{"compound": "TiMo2GaC2", "space_group": "P63/mmc", "method": "DFT (LDA)", "average volume per atom [Å^3/atom]": 11.6}
{"compound": "Y4GaInN6", "space_group": "Cm, no. 8", "method": "DFT-r2SCAN", "average volume per atom [Å^3/atom]": 15.9}
{"compound": "MgLaCu2", "space_group": "Fm-3m", "system": "+3.6% biaxial strain in the (111) plane", "method": "DFT (LDA)", "average volume per atom [Å^3/atom]": 19.6}
{"compound": "In2Ni", "space_group": "Fm-3m, no. 225", "method": "vdW-DF3-opt1", "average volume per atom [Å^3/atom]": 19.2}
{"compound": "Cd4Zn2SeTe5", "space_group": "P3m1, no. 156", "method": "PET-MAD-S 1.6 (machine-learned potential)", "average volume per atom [Å^3/atom]": 31.8}
{"compound": "CsRbHOCl", "space_group": "P1", "method": "DFT-r2SCAN", "average volume per atom [Å^3/atom]": 27.4}
{"compound": "Cd2Zn2SeTe3", "space_group": "Amm2, no. 38", "method": "DFT-PBEsol", "average volume per atom [Å^3/atom]": 29.4}
{"compound": "Zn2Ge2P3As", "space_group": "C2, no. 5", "method": "DFT-PBEsol", "average volume per atom [Å^3/atom]": 20.3}
{"compound": "Bi2Sc6SbS3", "space_group": "C2/m, no. 12", "system": "-0.8% uniaxial deformation along [010]", "method": "MACE-MPA-0 (machine-learned potential)", "average volume per atom [Å^3/atom]": 21.6}
{"compound": "SnSr2Si2", "space_group": "P2/m, no. 10", "method": "DFT-HSE06", "average volume per atom [Å^3/atom]": 27.0}
{"compound": "SnMg2GeN4", "space_group": "Pmn21, no. 31", "method": "PET-OMat-S (machine-learned potential)", "average volume per atom [Å^3/atom]": 13.1}
{"compound": "LaAu2Si2", "space_group": "I4/mmm", "experimental value": "volume 19.15 Å³/atom (diffraction)", "method": "WC", "average volume per atom [Å^3/atom]": 19.3}
{"compound": "sodium tetrachloromercurate(II)", "space_group": "Cmmm, no. 65", "method": "WC", "average volume per atom [Å^3/atom]": 25.4}
{"compound": "LiGaGe-type lithium zinc antimonide", "method": "PET-OMat-S (machine-learned potential)", "average volume per atom [Å^3/atom]": 20.7}
{"compound": "thorium nitride fluoride", "space_group": "R-3m, no. 166", "method": "DFT-r2SCAN", "average volume per atom [Å^3/atom]": 15.7}
{"compound": "SnZn2SeS3", "space_group": "Cm, no. 8", "method": "PET-MAD-S 1.6+D3(BJ) (machine-learned potential)", "average volume per atom [Å^3/atom]": 22.8}
{"compound": "ZnRuNb", "space_group": "P63/mmc, no. 194", "method": "MACE-MPA-0 (machine-learned potential)", "average volume per atom [Å^3/atom]": 15.1}
{"compound": "InIrRuHf", "space_group": "F-43m, no. 216", "method": "PET-OMAD-S (machine-learned potential)", "average volume per atom [Å^3/atom]": 16.4}
{"compound": "Zn2Sc", "space_group": "Fd-3m, no. 227", "method": "DFT-r2SCAN", "average volume per atom [Å^3/atom]": 16.6}
{"compound": "strontium sulphate", "space_group": "I41/amd, no. 141", "experimental value": "SrSO4 (Pnma): volume 12.83 Å³/atom (diffraction)", "method": "SG4", "average volume per atom [Å^3/atom]": 14.1}
{"compound": "ZnAu2CaSr", "space_group": "Imm2, no. 44", "system": "+2% uniaxial deformation along [001]", "method": "DFT-HSE06", "average volume per atom [Å^3/atom]": 25.5}
{"compound": "Cu3Mo", "space_group": "Pmm2, no. 25", "method": "r2SCAN+rVV10", "average volume per atom [Å^3/atom]": 12.6}
{"compound": "CdSbI", "space_group": "P21/m, no. 11", "method": "HSE06+D3(BJ)", "average volume per atom [Å^3/atom]": 36.5}
{"compound": "h-boron nitride", "system": "at 8 GPa", "experimental value": "BN (P63/mmc) at ambient pressure: volume 9.04 Å³/atom (diffraction)", "method": "GFN1-xTB (tight binding)", "average volume per atom [Å^3/atom]": 7.6}